Simulation summary

Within SevenNet-l3i5 (machine-learned potential), cubic PbHfO3 (Pm-3m) (started as Pm-3m) is found to have a compression modulus of 166 GPa. When PbHfO3 (orthorhombic perovskite, Pbam) is measured, the bulk modulus is 142 GPa.
Ta4VCr2N7 (C2/m) was studied in DFT-r2SCAN (remark: doubtful: it includes the strain energy of another functional's geometry), where its E_form equals -0.99 eV per atom.
Hf2TiWN4 (P2/m) was studied in DFT-PBE, where its ⟨dNN⟩ (W site, 6-fold coordination) equals 2.217 Å.
Li2TaNbO6 (R-3) (-4.5% biaxial strain in the (0001) plane) was studied in MACE-MPA-0 (machine-learned potential), where its volume equals 10.4 Å³ per atom.
Within DFT (LDA), a 2D form of BiInTe3 (remark: doubtful) is found to have an ionization potential (IP) of 5.28 eV.
ZnLa2TiO6 (R-3) was studied in DFT-PBE, where its E_form equals -2.95 eV per atom.
Within DFT-r2SCAN, Ba3Zr2TiO9 (P4/mmm) (+1% strain along [110], no Poisson relaxation) is found to have a calculated minimum direct band gap of 2.394 eV.
Within DFT-PBEsol, WZ gallium monoarsenide is found to have a calculated band gap of 0.62 eV. In experiments on GaAs (phase not stated), the band gap is 1.43 eV (low-temperature grown).
L12 Fe3Ge was studied in DFT (LDA), where its N(E) within ~0.2 eV of EF equals 0.958 states/eV per atom, its spin polarization around the Fermi energy equals -51.34 % and its highest spin moment of any atom equals 2.015 μ_B. In experiments on Fe3Ge (Pm-3m), the ordered moment is 2.2 μB (for Fe, by magnetisation measurements).
Within GFN1-xTB (tight binding), α-elemental tin (Fd-3m) ((111)-plane biaxial strain: +1%) is found to have a strain energy of 2.340 meV per atom and a direction-averaged in-plane stress σip (positive for tension) of 1.011 GPa.
cubic BaTiO3 (Pm-3m) (started as Pmmm) was studied in PBE+U, where its E − E(P4mm) equals 0.05 meV per atom.
SiGe3O8 (C2) (-2.4% biaxial strain in the (010) plane) was studied in DFT-PBE, where its maximum first-shell Si–neighbour separation r_max equals 1.634 Å and its out-of-plane strain normal to (010) equals 1.099 %.
Within rVV10, W3MoSe8 (P-6m2) is found to have an average nearest-neighbour interatomic distance of 2.572 Å, a cell length a of 3.353 Å, a c lattice constant of 26.34 Å and a ⟨dNN⟩ (Se site, 3-fold coordination) of 2.572 Å.
YSc2AlN4 (C2/m) was studied in DFT-r2SCAN (remark: doubtful: it includes the strain energy of another functional's geometry), where its E_form equals -1.80 eV per atom.
Within optB88-vdW, Ti3NbSi2Pb2 (Pmmm) (P = 16 GPa) is found to have a N(E) within ~0.2 eV of EF of 0.639 states/eV per atom.
Within PET-OMat-S (machine-learned potential), HfVO4 (P21) (+2% biaxial strain in the (010) plane) is found to have a strain energy of 7.248 meV per atom and a direction-averaged in-plane stress σip (positive for tension) of 4.901 GPa.